Calculated properties

DFT (r2SCAN) predicts that the (110) surface of Fe6GaAl5 in Cmmm has a work function Φ of 4.19 eV.
DFT (r2SCAN) predicts that CaMgAu in #62 has an elastic shear modulus of 23 GPa and an elastic modulus of 60 GPa.
r2SCAN+rVV10 gives the (112) surface of YBi15O24 in Pm a surface energy of 0.68 J m-2.
DFT (r2SCAN) predicts that VFeCoGa in #216 has a B0 of 183 GPa.
r2SCAN+U gives the neutral O vacancy (V(O)) in magnesium ferrite in #227 (under oxygen-rich conditions) a defect formation enthalpy ΔHf of 4.72 eV.
the study of doping limits (r2SCAN, against HSE06's band edges) gives RhSb2 in P21/c an E_CBM − E_pin for n-type doping of -1.23 eV and a p-type Fermi level limit above Ev of -0.86 eV.
r2SCAN+rVV10 predicts that Y(NO3)3 in P21/c has an average volume per atom of 12.2 Å³/atom.
DFT (r2SCAN) gives the BeZnSi2P4(110) surface in #82 a surface energy of 1.08 J m-2.
derived from HSE06, and from the study of doping limits (r2SCAN, against HSE06's band edges) predicts that LiSrP in P63/mmc has a doping-limit window width of 2.46 eV.
the study of doping limits (r2SCAN+rVV10, against HSE06's band edges) predicts that Mg2HgTe3 in Cc has an E_CBM − E_pin for n-type doping of 0.30 eV and a p-type Fermi level limit above Ev of 0.24 eV.
DFT (r2SCAN) gives the Sr3Mg2In9(100) surface in #71 (remark: on (100), next to In and Sr) a H2 dissociation barrier starting from the gas-phase molecule at the r2SCAN level of 0.357 eV, a DFT-r2SCAN reaction barrier for H2 dissociation from the adsorbed molecular precursor of 0.44 eV, a TS energy for H2 bond scission calculated with the r2SCAN meta-GGA of 0.36 eV and a H2 dissociated-state energy with the fragments next to each other (r2SCAN meta-GGA) of -0.23 eV.
DFT (r2SCAN) gives AgPb15Zr16O48 in #146 a crystal density of 7.88 g/cc, a ΔE vs. competing phases of 55 meV/atom, a cohesive energy of 6.07 eV per atom and a DOS at EF of 0.15 per eV per atom.
DFT (r2SCAN) predicts that the AuZnGa(211) surface in #216 (remark: perhaps lowered by a distortion) has a surface energy of 0.83 J m-2.
r2SCAN+rVV10 predicts that Tl2ZnSiTe4 in #121 has an E_form of the lowest-energy stoichiometric antisite pair of 0.51 eV.
r2SCAN+U gives Cu23SnO24 in P-1 an elastic shear modulus of 37 GPa and an elastic modulus of 101 GPa.
DD-r2SCANH with spin-orbit coupling predicts that β-rubidium oxalate has a theoretical energy gap of 7.23 eV.
When Dy2S3 (Pnma) is measured, the volume is 21.38 Å³/atom (diffraction). DFT (r2SCAN) gives Dy2S3 in Pnma an average volume per atom of 21.4 Å³/atom.
DFT (r2SCAN) predicts that SrNiSi3 in I4mm has a mean energy for a set of vacant lattice sites of 1.20 eV.
r2SCAN+rVV10 predicts that Cu2CdGeTe2Se2 in #5 has an average volume per atom of 25.4 Å³/atom.
hybrid DFT (HSE06) gives Pb4Sb2Te2S5 in #166 a theoretical direct gap Eg^dir of 0.63 eV.
DFT (r2SCAN) predicts that BaMg2In2 in #139 has a theoretical energy gap of 0.00 eV.
DFT (r2SCAN) predicts that the YMn2Ge2(103) surface in #139 (spin-restricted) has a surface energy of 1.06 J m-2.
DFT (r2SCAN) predicts that the FeGa4Al(110) surface in #140 has a surface energy of 0.95 J m-2.
DFT (r2SCAN) predicts that the (110) surface of Al2GeSe in I-42d has a H2 adsorption energy ΔE_ads in the molecular state from r2SCAN of -0.05 eV.
hybrid DFT (HSE06) gives α-Sr3(PO4)2 in R-3m a theoretical direct gap Eg^dir of 7.61 eV.
hybrid DFT (HSE06) predicts that magnesium zirconate in #161 has a theoretical energy gap of 6.46 eV.
DFT (r2SCAN) predicts that the ZnAl2(01-11) surface in #164 has a surface energy of 0.79 J m-2.
DFT (r2SCAN) gives Pb5Cu2(CO3)(SO4)3(OH)6 in #31 an elastic shear modulus of 19 GPa and an elastic modulus of 50 GPa.
DFT-PBEsol predicts that Sc5Zr3N8 in #166 has an average volume per atom of 11.4 Å³/atom.
B3LYP gives Y8TiV7O32 in #82 a crystal density of 4.63 g/cc and a ΔE vs. competing phases of 88 meV/atom.
DFT (r2SCAN) gives Ni4Al3Si in Im-3m an elastic shear modulus of 82 GPa and an elastic modulus of 215 GPa.
DFT (r2SCAN) gives CaAl2Ge2 in #164 a theoretical energy gap of 0.00 eV.